{"formula": "rhombohedral Zn₉CaSr₂", "sg": "R-3m, #166", "xc": "r²SCAN", "Ca NQCC (absolute value) [MHz]": 1.56, "highest ν_NQR(Ca) [MHz]": 0.335}
{"formula": "trigonal GaMg₂Y₃", "sg": "P-3m1, #164", "xc": "r²SCAN", "optical absorption per unit volume of a small spherical particle in water between 400 and 700 nm [μm²/μm³]": 16, "optical absorption per unit volume of a small spherical particle in water between 700 and 1350 nm [μm²/μm³]": 5.1}
{"formula": "LaCe2Cu2Al7", "sg": "R-3m", "xc": "r²SCAN", "La 5d contribution to N(E_F) in states per eV per La atom": 0.70, "La 4f contribution to N(E_F) in states per eV per La atom": 0.073, "Ce 5d contribution to N(E_F) in states per eV per Ce atom": 0.63, "Ce 4f contribution to N(E_F) in states per eV per Ce atom": 1.54, "Cu 3d contribution to N(E_F) in states per eV per Cu atom": 0.061, "Al 3p contribution to N(E_F) in states per eV per Al atom": 0.24}
{"formula": "cubic CoMnCrSi", "sg": "F-43m, #216", "xc": "r²SCAN", "elastic shear modulus [GPa]": 93.9, "Young's modulus [GPa]": 232, "transverse contraction ratio": 0.23, "mass per unit volume [g/cm3]": 6.88, "bulk modulus (K) [GPa]": 145, "A^U": 1.4}
{"formula": "Ga7AlP8", "sg": "F-43m", "xc": "HSE", "calculated SOC-corrected band gap [eV]": 2.23}
{"formula": "monoclinic Nb₂MnMg₂O₈", "sg": "C2/c, #15", "xc": "r2SCAN+U", "ΔE_f [eV per atom]": -2.93}
{"formula": "monoclinic zirconium pentatelluride", "sg": "Cm, #8", "xc": "HSE", "calculated smallest direct gap [eV]": 0.91, "calculated SOC-corrected band gap [eV]": 0.30, "calculated direct band gap with SOC [eV]": 0.52, "observed": "ZrTe5 (orthorhombic Cmcm): band gap 0.01 eV (single crystal, 2 K, magneto-optical transmission)"}
{"formula": "HfAl8", "sg": "I4/mmm", "xc": "r²SCAN", "spectral reflectance R(λ) at 450 nm [%]": 76, "spectral reflectance R(λ) at 550 nm [%]": 76, "spectral reflectance R(λ) at 633 nm [%]": 75, "spectral reflectance R(λ) at 650 nm [%]": 75}
{"formula": "La2IrAu", "sg": "R-3m", "xc": "r²SCAN", "average net Bader charge per La atom [e]": 1.48, "average net Bader charge per Ir atom [e]": -1.79, "average net Bader charge per Au atom [e]": -1.16}
{"formula": "rhombohedral ZrSm₃Cs₃S₈", "sg": "R-3m, #166", "xc": "r2SCAN+rVV10", "average electron effective mass [m₀]": 0.63}
{"formula": "La2SiO4Se", "sg": "Pbcm", "xc": "HSE", "calculated E_gap [eV]": 3.75}
{"formula": "orthorhombic Mo₄NbHf", "sg": "Cmmm, #65", "xc": "r²SCAN", "Hf 5d PDOS per atom integrated over occupied states": 3.0, "E_F-referenced center of mass of the occupied Hf 5d partial DOS [eV]": -2.12, "Nb 4d PDOS per atom integrated over occupied states": 4.1, "E_F-referenced center of mass of the occupied Nb 4d partial DOS [eV]": -2.14, "Mo 4d PDOS per atom integrated over occupied states": 5.2, "E_F-referenced center of mass of the occupied Mo 4d partial DOS [eV]": -2.23}
{"formula": "Sc2MgPt9", "sg": "P4/mmm", "xc": "r²SCAN", "average net Bader charge per Sc atom [e]": 1.72, "average net Bader charge per Mg atom [e]": 1.66, "average net Bader charge per Pt atom [e]": -0.57}
{"formula": "Na2VF5", "sg": "C2/c", "xc": "HSE", "calculated smallest direct gap [eV]": 3.79}
{"formula": "monoclinic Zn₅Co₂Zr₄", "sg": "P2/m, #10", "xc": "r²SCAN", "Zr 4d contribution to N(E_F) in states per eV per Zr atom": 0.98, "Co 3d contribution to N(E_F) in states per eV per Co atom": 0.42, "Zn 3d contribution to N(E_F) in states per eV per Zn atom": 0.014}
{"formula": "hexagonal Cu₂Th", "sg": "P6/mmm, #191", "xc": "r²SCAN", "density of states at the Fermi energy [per eV per atom]": 0.61}